DFT results

crystal	space group	case	functional	remark	E_vac − E_VBM [eV]	observed
InGa₃N₃As	Cm	(0 1 0) face, 7.0 Å thick film	DFT-HSE06	-	5.60	-
Pd₂GeO₆	-	neutral oxygen vacancy (V_O) (next to 2 Ge and 1 Pd) in a sheet, periodic cell with 27 atoms	DFT-PBEsol	doubtful	6.63	-
Li₂BaAs₂	I4/mmm	(1 0 0) face, 13.5 Å thick film	PBEsol+D3	-	2.87	-
Bi₂SO₆	C2/c	(0 0 1) face, 3.9 Å thick film	DFT-HSE06	-	7.12	-
ordered Sn₀.₅Ge₀.₅O₂	Pmmm	(1 0 0) face, 7.6 Å thick film	DFT (LDA)	-	6.61	-
CrS₂	R3m	two-dimensional structure, 4L	r2SCAN+D3(BJ)	doubtful	5.72	-
HfSn₄S₉Se	-	two-dimensional structure	DFT-HSE06	-	6.83	-
Sc₂Zn₂O₅	P-3m1	(10-10) face, 5.5 Å thick film	HISS	-	7.92	-
La₂GeS₅	Pbam	(1 0 0) face, 7.7 Å thick film	r2SCAN+rVV10	-	6.35	-
PbO₂	C2/m	(1 1 0) face, 8.8 Å thick film	HISS	-	8.42	-
BiSb₃S₂Te₄	Pm	two-dimensional structure, 2L	HSE06+D3	doubtful	4.98	-
CaTaNO₂	I4/mcm	(1 0 0) face, 5.4 Å thick film	DFT-r2SCAN	-	5.23	-
Tl₂HgGeTe₄	I-42m	(1 0 0) face, 12.5 Å thick film	DFT (LDA)	-	5.23	-
Ag₂SeO₄	Fddd	(0 0 1) face, 15.7 Å thick film	BLYP+D3(BJ)	-	5.95	-
ordered In₀.₂Ga₀.₈As₀.₄Sb₀.₆	R3m	(11-20) face, 6.4 Å thick film	DFT (LDA)	-	4.93	-
SbS₂	C2/m	two-dimensional structure, 2L	HSEsol	-	5.23	-
Ba₂SrSeO₆	Fm-3m	(1 1 0) face, 5.9 Å thick film	DFT-HSE06	-	5.06	-
SrI₂	Pbca	(0 1 0) face, 22.7 Å thick film	HISS	-	7.50	-
SrZn2P2	I4/mmm	(101) surface, 11.2 Å film	TM	-	4.70	SrZn2P2 (P-3m1): ionisation energy = 5 eV (powder, photoelectron yield spectroscopy)
SrHOBr	P6₃mc	(11-20) face, 6.2 Å thick film	DFT-HSE06	-	6.91	-
TeAsI	P2₁/m	two-dimensional structure, 4L	PBEsol+D3(BJ)	-	5.40	-
HfZrSSe3	Cm	sheet, 1 layer	HSE06+D3	-	6.30	-
Ca₂LaSbO₆	P2₁/c	(0 0 1) face, 4.1 Å thick film	DFT-r2SCAN	-	3.93	-
BaZrN₂	-	film with its surfaces parallel to the (100) planes, approx. thickness 10 Å, Ca instead of the outermost Ba	vdW-DF3-opt1	-	3.37	-
InAl3P3As	Cm	(010) surface, 4.0 Å film	r2SCAN+D3(BJ)-ATM	-	6.04	-
CaSn₂Te₃	-	film with its surfaces parallel to the (001) planes, roughly 13 Å in thickness, corresponding to a {110} face of the cubic parent	HISS	-	5.11	-
ordered InP₀.₅Sb₀.₅	Cm	(0 1 0) face, 8.8 Å thick film	HISS+SOC	-	5.41	-
ordered In₀.₅Ga₀.₅S	P6₃mc	two-dimensional structure, 3L	r2SCAN+D3(BJ)	doubtful	6.61	-
CdSe	Pmmn	(100) surface, 6.5 Å film	DFT-HSE06	-	6.29	CdSe (wurtzite, P63mc): ionisation energy = 6.62 eV (photothreshold)
AsO2	-	Br substituting for O (site 1 of 3) in a sheet, 1 in 16	DFT (LDA)	doubtful	6.34	-
CuHgSI	Pna21	(100) surface, 10.6 Å film	DFT-r2SCAN	-	5.31	-
ZnAs₂	P4₃2₁2	(0 0 1) face, 9.7 Å thick film	DFT-r2SCAN	-	4.92	-